Computed values

[HISS] CsClF (I4/mmm): calculated energy gap = 5.9 eV
[LDA (VWN)] MnCoPtAl (F-43m), (110) surface, 8.4 Å film: calculated energy gap = 0.0 eV
[DFT-HSE06] monoclinic La₅Sb₆Y (C2/m), (010) face, 6.8-Å-thick slab: calculated energy gap = 0.0 eV
[DFT (LDA)] orthorhombic ordered CdS₀.₅Te₀.₅ (Pmc2₁), (010) face, 7.5-Å-thick slab: calculated energy gap = 0.9 eV
[DFT-HSE06] IrSnSe (P21/c), (001) surface, 8.9 Å film: calculated energy gap = 0.0 eV
[HSE06+D3(BJ)] monoclinic Co₂PdSe₁₂Ta₄ (C2/m): calculated energy gap = 0.2 eV
[optB88-vdW] monoclinic C₄Si₃Ti (Cm), (010) face, 7.8-Å-thick slab: calculated energy gap = 1.1 eV
[vdW-DF3-opt2] hexagonal Ge₂Hf₃SiTi₃ (P6̄2m), (101̄0) face, 6.0-Å-thick slab: calculated energy gap = 0.0 eV
[DFT-HSE06] tetragonal Ge₂NbSc₂Ta (P4̄m2), (001) face, 7.4-Å-thick slab: calculated energy gap = 0.0 eV
[DFT-HSE06] monoclinic Ni₂PdSn₄ (C2/m), (110) face, 7.8-Å-thick slab: calculated energy gap = 0.0 eV
[N12-SX] orthorhombic AgInTe₂ (Pna2₁), (010) face, 4.5-Å-thick slab: calculated energy gap = 2.5 eV [experimental value: bulk AgInTe2 (I-42d): band gap 0.96 eV]
[rMS-RPBEl] orthorhombic CaCl₂O₄ (Ccce), isolated sheet, 1 ML: calculated energy gap = 3.7 eV
[DFT-HSE06] triclinic As₆GeLi₂Si₃ (P1): calculated energy gap = 0.5 eV
[DFT-r2SCAN] orthorhombic HfPV₂ (Cmcm), (110) face, 12.6-Å-thick slab: calculated energy gap = 0.0 eV
[HISS] AlP3, (10-11) film, about 10 Å thick: calculated energy gap = 1.4 eV
[DFT-r2SCAN] tetragonal AgAlCdS₄Zn (I4̄): calculated energy gap = 2.1 eV
[rev-vdW-DF2] WVS4 (Pmma), sheet, 2 layers: calculated energy gap = 0.0 eV
[DFT-r2SCAN] tetragonal AlCu₃Ni₄ (I4/mmm): calculated energy gap = 0.0 eV
[DFT-HSE06] trigonal Au₂BaMgZn₂ (P3̄m1): calculated energy gap = 0.0 eV
[DFT-HSE06] monoclinic Mn₂Ni₄Zn₃ (C2/m), (110) face, 9.9-Å-thick slab: calculated energy gap = 0.0 eV
[BLYP] HfNiGe2 (Pmn21), (100) surface, 7.8 Å film: calculated energy gap = 0.0 eV
[DFT-HSE06] tetragonal NTaW (P4/nmm), (100) face, 6.1-Å-thick slab: calculated energy gap = 0.0 eV
[HSE06+D3(BJ)] monoclinic BiS₃Sb (C2/m): calculated energy gap = 1.2 eV
[sX-LDA] PbSn2SSe2 (I4/mmm), (110) surface, 14.8 Å film: calculated energy gap = 0.2 eV